First-principles data

trigonal ordered Ge0.2Si0.8C in P3m1, In replacing Ge (In_Ge), 1 in 4 by PBEsol -> theoretical widest band gap in the vicinity of the Fermi level 0.810 eV, theoretical HOMO-LUMO gap 0.000 eV
spinel CdCr2S4, Pt replacing Cr (Pt_Cr), 12.5% Pt by PBEsol (remark: doubtful: the moment doesn't fit the electron count, so bands are partly filled on this k-mesh) -> theoretical widest band gap in the vicinity of the Fermi level 0.310 eV, theoretical HOMO-LUMO gap 0.000 eV [observed: undoped CdCr2S4 (spinel, Fd-3m): optical gap 1.57 eV (optical measurements)]
triclinic Mg1 Mn4 O6 in P-1, Cr replacing Mn (Cr_Mn) (site 1 of 2), 1 in 12 by HSE06 -> theoretical widest band gap in the vicinity of the Fermi level 2.017 eV, theoretical HOMO-LUMO gap 2.017 eV, net μ_spin per cell 3 Bohr magnetons, maximum atom-resolved spin moment 3.904 Bohr magnetons
rhombohedral Cd2 S3 Te2 Zn3 in R3m by PBEsol+D3 -> theoretical widest band gap in the vicinity of the Fermi level 0.410 eV, theoretical HOMO-LUMO gap 0.410 eV
LaY2LuO6 in P3m1, Mg substituting for Lu, 1 in 4 by LDA -> theoretical widest band gap in the vicinity of the Fermi level 3.898 eV, theoretical HOMO-LUMO gap 0.000 eV
rutile-type SiO2, under -3.6% of biaxial strain in the (001) plane by PBE -> theoretical widest band gap in the vicinity of the Fermi level 5.699 eV, theoretical HOMO-LUMO gap 5.699 eV [observed: unstrained SiO2 (P42/mnm): optical gap 8.75 eV (single crystal, 290 K, optical absorption threshold)]
monoclinic Al1 Na3 P2 in C2/c, As replacing P (As_P), 1 in 8 by PBEsol0 -> theoretical widest band gap in the vicinity of the Fermi level 2.749 eV, theoretical HOMO-LUMO gap 2.749 eV
rhombohedral Cd1 S1 in R3m, N replacing S (N_S) (site 3 of 7), 4.76% N by PBEsol -> theoretical widest band gap in the vicinity of the Fermi level 0.712 eV, theoretical HOMO-LUMO gap 0.000 eV [observed: undoped Cd1 S1 (wurtzite, zincblende): band gap 2.42 eV (300 K, direct)]
monoclinic K1 P2 S7 Sb1 in C2, neutral Sb-on-S antisite (Sb_S) (site 1 of 4), 33-atom cell by HSE06@PBE -> theoretical widest band gap in the vicinity of the Fermi level 1.574 eV, theoretical HOMO-LUMO gap 1.287 eV, net μ_spin per cell 1 Bohr magnetons, maximum atom-resolved spin moment 0.279 Bohr magnetons
cubic Co3O4 by PBE0 -> theoretical widest band gap in the vicinity of the Fermi level 3.913 eV, theoretical HOMO-LUMO gap 3.913 eV, maximum atom-resolved spin moment 2.651 Bohr magnetons [observed: ordered moment 3.02 μB (normal spinel, for Co)]
Sc3AlN4 in P4/mmm, neutral O interstitial, 32-atom cell by HSEsol -> theoretical widest band gap in the vicinity of the Fermi level 1.124 eV, theoretical HOMO-LUMO gap 1.124 eV
MgCdSn2O6 in R3 by HSEsol -> theoretical widest band gap in the vicinity of the Fermi level 3.361 eV, theoretical HOMO-LUMO gap 3.361 eV
Mg6N2PSb in P4/mmm, O substituting for N, 25% O by PBE -> theoretical widest band gap in the vicinity of the Fermi level 1.040 eV, theoretical HOMO-LUMO gap 0.000 eV
MnNiTi2O6 in R3 by HSEsol (remark: doubtful) -> theoretical widest band gap in the vicinity of the Fermi level 2.527 eV
hexagonal Al1 As3 Ga2 in P6_3mc, Cd replacing Ga (Cd_Ga) (site 2 of 2), 1 in 12 by r²SCAN -> theoretical widest band gap in the vicinity of the Fermi level 0.944 eV, theoretical HOMO-LUMO gap 0.000 eV
trigonal ordered Ga0.5Al0.5N in P3m1, under -2% of biaxial strain in the (0001) plane by PBE0@PBE -> theoretical widest band gap in the vicinity of the Fermi level 4.971 eV, theoretical HOMO-LUMO gap 4.971 eV
trigonal Ga1 In3 S2 Se2 in P3m1, under -3% of biaxial strain in the (0001) plane by HSE06@PBE -> theoretical widest band gap in the vicinity of the Fermi level 1.939 eV, theoretical HOMO-LUMO gap 1.939 eV
orthorhombic ordered Zr0.25Ti0.75O2 in C222 by optB86b-vdW -> theoretical widest band gap in the vicinity of the Fermi level 2.195 eV, theoretical HOMO-LUMO gap 2.195 eV
trigonal Cd3 Se1 Te2 in P3m1, neutral Se vacancy (V_Se), 24-atom cell by revPBE -> theoretical widest band gap in the vicinity of the Fermi level 0.934 eV, theoretical HOMO-LUMO gap 0.934 eV
trigonal ordered W0.5Mo0.5Te2 in P-3m1, neutral W-on-Te antisite (W_Te) (site 2 of 4), 36-atom cell by LDA -> theoretical widest band gap in the vicinity of the Fermi level 0.205 eV, theoretical HOMO-LUMO gap 0.000 eV
trigonal Al3 As2 P1 in P3m1 by LDA -> theoretical widest band gap in the vicinity of the Fermi level 1.278 eV, theoretical HOMO-LUMO gap 1.278 eV
alpha-BeCl2 in Ibam, Te replacing Cl (Te_Cl), 25% Te by HSE06@PBE -> theoretical widest band gap in the vicinity of the Fermi level 3.515 eV, theoretical HOMO-LUMO gap 1.652 eV, net μ_spin per cell 1 Bohr magnetons, maximum atom-resolved spin moment 0.377 Bohr magnetons
Cl1 Na1, neutral Na vacancy (V_Na), 32-atom cell by PBEsol -> theoretical widest band gap in the vicinity of the Fermi level 5.131 eV, theoretical HOMO-LUMO gap 0.000 eV [observed: undoped Cl1 Na1 (Cl1 Na1 structure, Fm-3m): band gap 8.6 eV]
monoclinic In3 N13 Sc6 Si2 Y6 in Cm, close pair by HSEsol (remark: doubtful) -> theoretical widest band gap in the vicinity of the Fermi level 0.471 eV
SiCO4 in P1, Al substituting for C (site 1 of 2), 1 in 4 by PBEsol -> theoretical widest band gap in the vicinity of the Fermi level 5.970 eV, theoretical HOMO-LUMO gap 0.000 eV
trigonal ordered WS1.75Te0.25 in P3m1 by rev-vdW-DF2 -> theoretical widest band gap in the vicinity of the Fermi level 0.209 eV, theoretical HOMO-LUMO gap 0.209 eV
GeSiO4 in P21, neutral Si vacancy, 24-atom cell by HSE06@PBE (remark: doubtful) -> theoretical widest band gap in the vicinity of the Fermi level 2.415 eV
MgO2 in Pa-3 by MS2 -> theoretical widest band gap in the vicinity of the Fermi level 4.606 eV, theoretical HOMO-LUMO gap 4.606 eV [observed: MgO2 (Pa-3): optical gap 4.41 eV (nanostructure, UV-Vis absorption)]
GeSi5N8 in I-4, neutral O interstitial, 28-atom cell by PBE -> theoretical widest band gap in the vicinity of the Fermi level 3.134 eV, theoretical HOMO-LUMO gap 3.134 eV
monoclinic Ge1 Te1 in Cm, under -1.5% of biaxial strain in the (11-20) plane by PBE0@PBE -> theoretical widest band gap in the vicinity of the Fermi level 0.952 eV, theoretical HOMO-LUMO gap 0.952 eV [observed: unstrained Ge1 Te1 (amorphous): optical gap 0.7 eV (amorphous)]
trigonal Al2 Lu1 O6 Sc1 in P-3m1, F replacing O (F_O) (site 1 of 3), 1 in 18 by PBEsol -> theoretical widest band gap in the vicinity of the Fermi level 3.761 eV, theoretical HOMO-LUMO gap 0.000 eV
trigonal La2 O2 Se1 in P-3m1, S replacing Se (S_Se), 1 in 6 by HSE06@PBE -> theoretical widest band gap in the vicinity of the Fermi level 3.559 eV, theoretical HOMO-LUMO gap 3.559 eV